Calculated properties

We ran HSE06@PBE on the (010) ordered In₀.₅Ga₀.₅N surface [No. 26] (thickness t = 5.9 Å) and found that its calculated smallest direct gap is 1.736 eV. Experiment gives In0.5Ga0.5N (alloy, wurtzite, P63mc) a band gap of 1.75 eV (film, 295 K, optical absorption).

We ran HSE06@PBE on the (001) surface of alpha-cristobalite GeO2 [P41212] (9.1 Å film) and found that its calculated smallest direct gap is 3.869 eV. In the lab, bulk GeO2 (rutile, P42/mnm) shows a band gap of 4.6 eV (single crystal, spectroscopic ellipsometry).

When the (11-20) surface of AlBiO3 [R-3] (10.1 Å film) is calculated with HSE03, the calculated smallest direct gap is 3.658 eV.

We ran r2SCAN+D4 on Bi3 S2 Sb1 Se3 Te1 [No. 8] and found that its calculated smallest direct gap is 0.525 eV.

When the (101) surface of Hf2N2O [I4/mmm] (7.4 Å film) is calculated with TPSS, the calculated smallest direct gap is 3.116 eV.

When the (110) surface of MgO [Fm-3m] (17.9 Å film) is calculated with PBE0@PBE, the calculated smallest direct gap is 4.472 eV. In experiments on bulk MgO (rocksalt, Fm-3m), the band gap is 7.5 eV (direct).

We ran DFT-HSE06 on Mo1 Sn2 [No. 180] (remark: doubtful: the step to a band edge, which was taken from another method's bands, may not hold here) and found that its calculated smallest direct gap is 0.864 eV.

When the (001) surface of GeSiO4 [P21] (7.0 Å film) is calculated with DFT (LDA), the calculated smallest direct gap is 2.701 eV.